Calculated properties

When a neutral Se vacancy in Cd$_3$BeSe$_4$ (P$\bar{4}$3m) (Se-rich regime) is calculated with r2SCAN+rVV10, the defect formation enthalpy ΔH$_f$ is 2.42 eV.
When MgVSi$_2$O$_6$ (C2/c) is calculated with BEEF-vdW, the magnetic moment is 0.00 Bohr magnetons per atom.
When Zn$_2$SiO$_5$ (Imm2) is calculated with r2SCAN, the ε$_∞$ (r2SCAN) is 2.75.
We ran r2SCAN+U on CrSnSbO$_6$ (P4$_2$nm) and found that its density is 6.38 g cm⁻³ and its signed distance to the hull of all other phases (positive above) is -4 meV atom⁻¹.
When the (201) surface of Sc$_3$TaN$_4$ (Cmmm) is calculated with r2SCAN+rVV10, the surface energy γ is 1.75 J m-2.
When BaCa$_7$Zn$_{24}$O$_{32}$ (P1) (spin-paired calculation) is calculated with B3LYP, the calculated E$_g$ is 3.19 eV.
When GeSbTe$_3$ (R$\bar{3}$) is calculated with r2SCAN+rVV10, the mean atomic volume is 32.7 Å³ per atom.
We ran PBEsol on Zr$_2$CN (R$\bar{3}$m) and found that its modulus of rigidity (G) is 181 GPa and its Young's modulus (Y) is 439 GPa.
When Sc$_2$Ge (Pnma) is calculated with r2SCAN+rVV10, the bulk modulus B$_0$ is 77 GPa.
We ran RPBE on the (10$\bar{1}$0) surface of Hf$_2$Fe$_3$Ir (P6$_3$/mmc) (remark: on (10−10), O next to Hf, H to Fe and Hf) and found that its dissociation barrier of adsorbed H$_2$O (RPBE) is 0.17 eV, its E$_{TS}$ for H$_2$O dissociation in RPBE is -0.523 eV and its RPBE dissociative adsorption energy of H$_2$O (adjacent fragments) is -2.17 eV.
We ran r2SCAN on CrMn$_6$SnN$_2$ (P4/mmm) and found that its E$_{form}$ is -0.31 eV/atom.
We ran r2SCAN on a H interstitial defect in RaMn$_2$P$_2$ (I4/mmm) (remark: may include the filling of a band) and found that its H–host binding energy for a single guest atom is -0.99 eV.
We ran r2SCAN on MnFe$_8$ (Fmmm) and found that its modulus of rigidity (G) is 53 GPa and its Young's modulus (Y) is 140 GPa.
When NaFe6Ge6 (P6/mmm) is calculated with r2SCAN, the mean atomic volume is 14.0 Å³ per atom.
When substitutional Ga on the Ge site in Ge$_2$SiSe$_6$ (C2/c) is calculated with r2SCAN+rVV10, against HSE06's band edges, the distance of the deepest charge transition level from the closer band edge is 0.41 eV and the E$_A$ − E$_V$ of the dopant is 0.41 eV.
When Pb$_2$BrClF$_2$ (P4/nmm) is calculated with r2SCAN+rVV10, the mean atomic volume is 21.0 Å³ per atom.
In experiments on MgNb2O6 (Pbcn), the optical gap is 4.2 eV (single crystal, 15 K, optical absorption edge). When MgNb$_2$O$_6$ (Pbcn) (start: r²SCAN) is calculated with GW (G0W0@r2SCAN), the calculated E$_g$ is 5.69 eV.
When gratonite (Pb$_9$As$_4$S$_{15}$) is calculated with r2SCAN+rVV10, the E$_{form}$ is -0.50 eV/atom.
When AsS$_2$ (C2) is calculated with optB86b-vdW, the calculated E$_g$ is 1.40 eV.
We ran r2SCAN on the (11$\bar{2}$3) surface of Mg$_2$Cu$_3$Si (P6$_3$/mmc) and found that its surface energy γ is 1.44 J m-2.
We ran r2SCAN+rVV10 on Tl$_2$PbSb (Pbcm) and found that its density is 9.90 g cm⁻³, its signed distance to the hull of all other phases (positive above) is 49 meV atom⁻¹, its E$_{coh}$ is 2.64 eV/atom and its N(E$_F$) is 0.35 per eV per atom.
We ran r2SCAN on the (10$\bar{1}$) surface of Ca$_2$Zn$_3$Ga (Cm) and found that its surface energy γ is 0.97 J m-2.
When V3C2 (Cmcm) is calculated with a learned potential, on slabs that it relaxed and DFT didn't, the area-weighted surface energy of the Wulff shape (MLIP-relaxed slabs, no DFT relaxation) is 3.11 J m-2, the relative area of the predominant {hkl} family on the equilibrium crystal shape (ECS), from MLIP-optimized slabs without DFT reoptimization is 42 %, the flatness of the equilibrium crystal shape from slabs relaxed with a machine-learning potential rather than DFT is 1.009, the Wulff shape elongation (MLIP-relaxed slabs, no DFT relaxation) is 1.05 and the sphericity Ψ of the Wulff construction from slabs optimized with a machine-learned interatomic potential and not with DFT is 0.92.
We ran r2SCAN on Zr$_{12}$Ta$_{12}$C$_{18}$F (C2/m) (spin-paired calculation) and found that its density is 10.03 g cm⁻³, its E$_{coh}$ is 7.92 eV/atom and its N(E$_F$) is 0.32 per eV per atom.